At the PBEsol+DMFT level, the (11-20) face of LaNiSb (P63/mmc, hexagonal) (8.7 Å film) shows a largest lasting moment of a d shell in the paramagnet of 0.051 μB and a largest instantaneous moment of a d shell of 0.968 μB.
At the BEEF-vdW level, URuGa (P-62m, hexagonal) shows a density of states within about 0.2 eV of the Fermi level of 1.660 states/eV per atom, a spin polarisation near the Fermi level of 49.39 % and a largest spin moment on one atom of 1.843 μB.
Experiment gives the (110) surface of InP (F-43m) an electron affinity of 4.4 eV ((110) face, derived from the photoelectric threshold). At the HSE12s level, the (110) surface of zinc-blende InP (F-43m) (10.4 Å film) shows an electron affinity of 3.9 eV.
According to r²SCAN, a slab cut parallel to the (10-10) plane of Sc3Pt2Ga3 (about 12 Å thick (on the ordered crystal's own axes), with Ir for the outermost Pt) has a work function of 3.4 eV.
According to TM, a Mg-on-Ag substitution (Mg_Ag) in TiMo5IrAg (Pmm2, orthorhombic) (1 in 4) (remark: doubtful: it includes the strain energy of another functional's geometry) has a substitution energy of -0.4 eV.
According to PET-MAD-S 1.6+D3(BJ) (machine-learned potential), a neutral vacant Se site (Va_Se) (site 2 of 2) in BeZnSe2 (Pmc21, orthorhombic) (32-atom cell, from the pure elements) has a formation energy of 3.9 eV.
At the LDA (VWN) level, B2 SmTl shows a magnetic moment of 3.0 μB per atom.
At the r²SCAN level, the (001) face of Nb8Pd (Fmmm, orthorhombic) (20.6 Å film) shows a work function of 4.6 eV.